Simulation summary

## the reaction CN* → C* + N* on N/Ti-terminated TiN(100)
rev-vdW-DF2 results
remark: this method missed its lab check; a much lower path may exist
ETS − EIS, with the adsorbed reactant as initial state: 3.45 eV

## carbon (Fd-3m, no. 227), ordered substitutional alloy with Ga occupying 1/16 of the C sites, charge-neutral C15Ga cell with F-43m symmetry, sheared on the (111) plane in the [11-2] direction, remaining stresses relaxed to zero
HSE06 on r2SCAN geometries results
remark: not checked against measurements; earlier instabilities weren't tested
theoretical shear strength estimated at the r2SCAN peak-stress strain: 58.5 GPa

## β-Ga2O3 (C2/m), Li on Ga's site, in its lowest form at each charge
r²SCAN results
remark: the supercell may bias an open shell's anisotropy; not checked against measurements
sensitivity of the defect formation energy to biaxial tensile strain in the (001) plane, charge state -1, electron chemical potential at the VBM: -21 meV/%
dE_f/dε (uniaxial stress ∥ [100], tensile ε > 0, q = -1, EF = E_VBM): -18 meV/%

## clean Si(100)-p(2×2) with buckled dimers, surface Si atom (bonded to 3 Si, and to C and Al of the adsorbate; 0.4 Å below the adsorbate-free surface's top heavy atom) beside intact adsorbed AlHMe2, adsorbate coverage of 0.85 per nm²
r2SCAN on r2SCAN+rVV10 geometries results
remark: at best metastable, as a reacted form is lower
ground-state Bader charge of Si: 0.28 e
final-state partial charge on Si from Bader analysis, including the charge of the core hole: -0.65 e

## α-quartz SiO2(0001) with 9.7 F per nm², recoil ejection of F from the surface, outermost F atom with 1 F-Si bond to the surface, recoil along the outward surface normal, 1.44 nm² cell, 0 K
r2SCAN molecular dynamics results
remark: not checked against measurements
est. post-escape outward K.E. of F (recoil energy 8.681 eV): 0.21 eV
est. post-escape outward K.E. of F (recoil energy 10.11 eV): 2.03 eV

## reaction of adsorbed Mo(NH2)Br with adsorbed H to produce adsorbed Mo(NH2) and HBr on the Mo/N-terminated (001) surface of β-Mo2N
harmonic transition-state theory on r2SCAN+rVV10//rev-vdW-DF2 results
remark: the same calculation in rev-vdW-DF2 missed its lab check on barriers; the saddle is only one stage's, and another may be higher; DFT didn't follow the whole path
log10(k_rev/s⁻¹) at 300 °C, per site at unit coverages: 11.9

## isolated neutral Na–Rh diatomic system, lowest unrestricted SCF solution located
scalar-relativistic LDA results
remark: unlike r2SCAN's
excess of α over β electrons at an interatomic distance of 0.2 Å: 0.00
excess of α over β electrons at an interatomic distance of 0.25 Å: 0.00

## gas-phase reaction GeH3(vinyl) → GeH4 + C2H2
r2SCAN-D4//PBE0-D3(BJ) results
remark: not checked against measurements
ΔH‡ (298 K), one step: 362.4 kJ mol⁻¹

## rhombohedral BaTiO3 (R3m), interstitial F
HSE06 results
F–Ti nearest-neighbour bond length for charge +1: 2.08 Å
F–Ti nearest-neighbour bond length for charge -1: 2.13 Å

## an isolated pair of neutral Rb and Mo atoms, lowest electronic state found, classical scattering by the repulsive part of the potential, by centre-of-mass energy
scalar-relativistic CCSD(T) results
remark: not checked against measurements; less sure, as one determinant describes the pair poorly
transport cross section at 100 eV: 4.92 Å²
transport cross section at 300 eV: 3.08 Å²
transport cross section at 1000 eV: 1.65 Å²
transport cross section at 3000 eV: 0.854 Å²

## monoclinic hafnium dioxide (P2_1/c, no. 14)
r²SCAN results
a: 5.090 Å
b-axis lattice constant: 5.158 Å
c-axis length: 5.266 Å
interaxial angle β: 99.473 deg
experiment: a = 5.116, b = 5.172, c = 5.295 Å (on the paper's own axes)

## rocksalt-structured GaN with 4.17% of its cation sites taken by Zn and 2.08% by Nb, no applied stress, one SQS realization with cell contents Ga45Zn2NbN48
LDA results
remark: the same calculation in r2SCAN+rVV10 missed its lab check
E − Ewz: 820.1 meV per formula unit

## CH3CHC adsorbed on Al-terminated Al3Ti(110)
RPBE//rev-vdW-DF2 results
remark: the same calculation in rev-vdW-DF2 missed its lab check
formation energy with CH4(g) and H2(g) as reference states: 3.84 eV

## clean m-ZrO2(-111), surface Zr atom (bonded to 6 O, and to F of the adsorbate; 1.3 Å below the adsorbate-free surface's top heavy atom; one of 2 alike) beside reacted SiF4 (split into F3Si (on O and Zr) and F (on Zr)), adsorbate coverage of 0.75 per nm²
r2SCAN ΔSCF on r2SCAN+rVV10 geometries results
remark: its lab check passed, but had no case like this; other products may be lower; less sure for a transition metal in a compound
Zr 3d5/2 binding energy shift relative to the substrate peak: 0.13 eV
ΔBE_initial(Zr 3d5/2) vs. substrate peak: -0.01 eV
Zr 3d5/2 core-level shift from the substrate line (final-state part only): 0.14 eV

## RhCl(CO)2 adsorbed on the mixed aluminum/rhodium-terminated (110) face of RhAl already covered with 11.9 hydrogen atoms per square nanometer, lateral cell area: 1.01 nm²
RPBE//rev-vdW-DF2 results
remark: the same calculation in rev-vdW-DF2 missed its lab check on clean surfaces
adsorption energy E_ads (negative = bound): -1.66 eV

## Rh7Mg4P6 (Im-3m, no. 229), r2SCAN-relaxed structure
r2SCAN + Boltzmann transport with a constant relaxation time results
remark: this method missed its lab check on Hall coefficients for a constant mean free path
ordinary low-field Hall coefficient RH at 295 K (negative for electrons): 12.2 ×10⁻¹⁰ m³/C

## aqueous Si-N scission with OH⁻ as the etching species (Si(NH2)3-NHCH3 cluster for SiCN), 3 additional explicit water molecules, 1 M etchant, associative mechanism
PBE0-D3(BJ)/SMD//B3LYP-D4 results
remark: this method missed its lab check; in ωB97M-V/SMD it lies below a neighboring minimum, so is no barrier from that side
Gibbs free energy change from the isolated reactants to the second transition state (hydrogen transfer) at 25 °C: 40.0 kJ mol⁻¹
G(TS3, Si-N breaking) − ΣG(isolated reactants) at 25 °C: 24.0 kJ mol⁻¹

## InGaZnO4 in the amorphous phase, O atom (bonded to 1 In, 2 Ga and 1 Zn; 2.83 Å from the defect) at interstitial H (charge -1; as H on metal; nearest metals In at 1.9 Å, In at 1.9 Å, Ga at 2.8 Å, Ga at 2.8 Å and Zn at 3.2 Å)
r²SCAN results
remark: not checked against measurements; a learned potential made the glass; usually not the lowest form at this charge; includes a lasting rearrangement of the glass; without the cell's charged background, about 0.2 eV higher per unit of positive charge; with the core hole its sign may differ
O 1s XPS binding energy shift (initial-state approximation) referenced to the mean of all O sites in the defect-free film: 0.00 eV
initial-state O 1s core-level binding energy shift relative to the same atom in the defect-free structure: -0.27 eV

## a Si dangling bond (backed by two O and one Si) near the interface of SiO2 on Si0.75Ge0.25(110) strained to Si, 1.4 Å into the amorphous SiO2 from interface 1, total charge 0, reaction: Si-H → H in one of that atom's back bonds
HISS + transition-state theory with a kT/h prefactor results
remark: one path at one site in one model; the bonds that change differ from those named; a lower spin state wasn't relaxed; the same calculation in HSE06 missed its lab check
log10(kf/s⁻¹) with zero-point energy correction at 125 °C: -23.2
log10(kf/s⁻¹) with zero-point energy correction at 400 °C: -8.2
zero-point-corrected log10 of the reverse reaction rate in s⁻¹ at 125 °C: 0.7
zero-point-corrected log10 of the reverse reaction rate in s⁻¹ at 400 °C: 5.9

## antipolar o-ZrO2 (Pbca) doped with 3.12 cat.% Nb and with N on 1.56% of the anion sites, no applied stress, one SQS realization with cell contents Zr31NbO63N
r2SCAN+rVV10 results
effective coordination number of N: 1.9
d_mean(N), bond length: 1.934 Å

## H-terminated Si(110) except at the reaction site, reaction GeCl2(g) → GeCl2* (addition to dangling bonds; the Ge atom bridges the two sites) at two bonded surface atoms (bare Ge and bare Ge), lateral cell area of 1.25 nm²
rev-vdW-DF2//r2SCAN+rVV10 results
remark: not checked against measurements
reaction energy relative to the separated reactants: -0.65 eV

## the gas-phase reaction Hf(NMe2)3(StBu) → Hf(NMe2)3(SH) + Me2C=CH2
transition-state theory on ωB97M(2)//PBE0-D3(BJ) results
remark: not checked against measurements
log10 of the high-pressure-limit unimolecular rate constant k∞ in s⁻¹ at 200 °C: -11.1
log10 of the high-pressure-limit unimolecular rate constant k∞ in s⁻¹ at 300 °C: -6.7
log10 of the high-pressure-limit unimolecular rate constant k∞ in s⁻¹ at 400 °C: -3.5

## Ba-doped m-HfO2 (P21/c), 3.12 cat% Ba, with 1.56% compensating O vacancies, coherent with the (111) plane of the polar phase at -1% biaxial strain, in its own most stable orientation, one SQS supercell (Hf31BaO63)
r²SCAN results
remark: not checked against measurements
energy referenced to the polar Pca21 film: 21.2 meV per formula unit

## gaseous GaBr3(NHMe2), name: tribromo(dimethylamine)gallium
ωB97X-D3(BJ) results
Ga Hirshfeld charge: 0.34 e
Hirshfeld (stockholder) charge of each Br atom: -0.22 e
Hirshfeld charge on the dimethylamine ligand: 0.32 e